Crystal & Space group & Case & Functional & Remark & Result & lab value \\
\hline
Y2ScInN4 & C2/m & - & PBEsol & - & lowest optical phonon at the zone centre (negative if imaginary) 109.8 cm⁻¹; mean electronic relative permittivity 9.499 & - \\
chromium diselenide (CrSe2) & P-3m1, No. 164 & (0001)-plane biaxial strain: -0.75% & LDA & - & volume 18.5 Å³ per atom & - \\
TaVO5 & Pm, No. 6 & under 9 GPa pressure & r²SCAN & - & calculated band gap 1.41 eV & - \\
orthorhombic tridymite (silicon dioxide) & C222_1, No. 20 & (001)-plane biaxial strain: -2% & BKS (force field) & - & lowest optical phonon at the zone centre (negative if imaginary) 44.59 cm⁻¹ & - \\
In3P2As & Imm2, No. 44 & - & PET-OMat-S+D3(BJ) (machine-learned potential) & - & shear modulus (Hill average) 28.88 GPa; Young's modulus (Hill average) 74.76 GPa; Poisson's ratio (Hill average) 0.294; Vickers hardness (empirical estimate) 4.361 GPa; longitudinal speed of sound in a polycrystal 4.443 km/s; transverse speed of sound in a polycrystal 2.398 km/s & - \\
tantalum(V) oxide (Ta2O5) & Pmm2, No. 25 & under +0.75% shear between [001] and [100] & PBE & - & hole mass (harmonic mean over directions) 1.887 m_e; energy relative to the unstrained cell 0.170 meV/atom; shear stress 0.531 GPa & - \\
Au3Cu3Sn2 & P-6m2, No. 187 & - & AM05 & doubtful: it includes the strain energy of another functional's geometry & formation energy -0.02 eV per atom & - \\
Ga2Se3 & P6122 & at 6 GPa & r²SCAN & - & electron effective mass 0.34 electron masses & - \\
YSc2InN4 & I-4m2, No. 119 & - & PBEsol & - & bulk modulus 188 GPa & - \\
ferroelectric sodium nitrite & - & - & PBE & - & calculated smallest direct gap 2.567 eV & optical gap 3.22 eV (77 K, optical absorption onset) \\
NaCaAlAs2 & Pmmm, No. 47 & - & PBE+SOC & doubtful: the k-mesh, or the interpolation on it, may be too coarse & density of states within about 0.2 eV of the Fermi level 0.491 states/eV per atom & - \\
In2AlSbAs2 & I-4m2 & - & LDA & without LO-TO splitting & highest zone-center phonon 333 cm⁻¹ & - \\
ScInN2 & R-3m, No. 166 & uniaxial strain ∥ [0001]: -1.5% & PBE & - & mean transverse strain 0.302 % & - \\
Cd2HgZn3Te6 & P3m1, No. 156 & ordering with P3m1 symmetry, 10% of pairs unlike & PBE & doubtful: it includes the strain energy of another functional's geometry & energy relative to the P3m1 order with 20% unlike pairs -0.548 meV/atom & - \\
Ca2ZrSnO6 & P4/mmm & - & PBE & without LO-TO splitting & highest zone-center phonon 789 cm⁻¹ & - \\
A15 Ti3Ir & Pm-3n & -2.4% uniaxial strain along [111] & PBE & - & lowest optical phonon at the zone centre (negative if imaginary) 116.7 cm⁻¹ & - \\